Simulation summary

Ca5As4 (space group Cmce) / r2SCAN+SOC / magnitude of the valence-band spin splitting 0.00 meV / valence-band linear Rashba/Dresselhaus spin-splitting coefficient 0.00 eV Å / conduction-electron spin splitting 0.00 meV / spin-splitting coefficient αCB 0.00 eV Å
hexagonal HfBeB (hafnium beryllium boride) (space group No. 187) / r²SCAN / real dielectric function ε1(633 nm) -6.9 / Im(ε) at 633 nm 13
monoclinic Sr3Ac2N4 (strontium actinium nitride) (space group No. 12) / r²SCAN / resistivity × MFP, worst axis 348 ×10⁻¹⁶ Ω m²
orthorhombic BaMgPd2 intermetallic (space group No. 59) / r²SCAN / absolute value of eQV_zz/h at the magnesium nucleus 9.56 MHz / highest nuclear quadrupole resonance frequency of magnesium 2.84 MHz / principal EFG component Vzz at the Pd site 6.49 ×10²¹ V/m² / EFG asymmetry parameter η at the Pd site 0.24 / absolute value of eQV_zz/h at the palladium nucleus 104 MHz / highest nuclear quadrupole resonance frequency of palladium 30.7 MHz
tetragonal Sr2PtAg3Sn4 intermetallic (space group No. 115) / r²SCAN / minimum Ag–Sn interatomic distance 2.71 Å / minimum Pt–Sn interatomic distance 2.71 Å / minimum Sr–Pt interatomic distance 3.57 Å
tetragonal LaTa2Ru2 intermetallic (space group No. 139) / r²SCAN / absorptive part ε2 of the interband dielectric function averaged from 800 to 2500 nm 29
monoclinic Ta8Nb3 intermetallic (space group No. 12) / r²SCAN / ⟨q_Bader⟩(Ta) -0.04 e / ⟨q_Bader⟩(Nb) 0.11 e
monoclinic Pt5Au intermetallic (space group No. 12) / r²SCAN / number of electrons in occupied 5d states per Pt atom 9.0 / occupied Pt 5d band center relative to the Fermi level -3.20 eV / number of electrons in occupied 5d states per Au atom 9.7 / occupied Au 5d band center relative to the Fermi level -4.40 eV
rhombohedral MgCu9In2 intermetallic (space group No. 166) / r²SCAN / reflectance at 450 nm 66 % / reflectance at 550 nm 67 % / reflectance at 633 nm 70 % / reflectance at 650 nm 70 %
triclinic C14H11GdN2O11 (space group No. 2) / r2SCAN+rVV10 / 44 component of the elastic stiffness tensor in Voigt notation 12.6 GPa / 55 component of the elastic stiffness tensor in Voigt notation 10.7 GPa / 66 component of the elastic stiffness tensor in Voigt notation 20.7 GPa / 14 component of the elastic stiffness tensor in Voigt notation 3.4 GPa / 15 component of the elastic stiffness tensor in Voigt notation -7.7 GPa / 16 component of the elastic stiffness tensor in Voigt notation -6.5 GPa
triclinic C10H20O3S2 (space group No. 2) / r2SCAN+rVV10 / energy above the convex hull 162 meV per atom / cohesive energy (E_coh) 4.20 eV per atom / theoretical density 1.40 g/cm³
tetragonal MgRh2In intermetallic (space group No. 123) / r²SCAN / ⟨q_Bader⟩(Mg) 1.60 e / ⟨q_Bader⟩(Rh) -1.07 e / ⟨q_Bader⟩(In) 0.54 e
LuAG (lutetium aluminium garnet) / r²SCAN / pressure derivative of the band gap -5.0 meV/GPa / calculated slope of Eg versus the natural logarithm of volume 0.98 eV / calculated change in the smallest direct energy gap per unit volumetric strain 0.27 eV / modulus of hydrostatic compression 194 GPa; vs observed: bulk modulus = 189 GPa (single crystal, from single-crystal elastic constants)
tetragonal In5AgTe4Se4 (space group No. 111) / r2SCAN+rVV10 / bulk modulus B 31 GPa
orthorhombic PtCu3Au2 intermetallic (space group No. 65) / r²SCAN / DOS(EF) (with SOC) 0.28 per eV per atom
Ag7Zn (space group Fm-3m) / r²SCAN / average Bader volume of Ag 17.3 Å^3 / average Bader volume of Zn 14.3 Å^3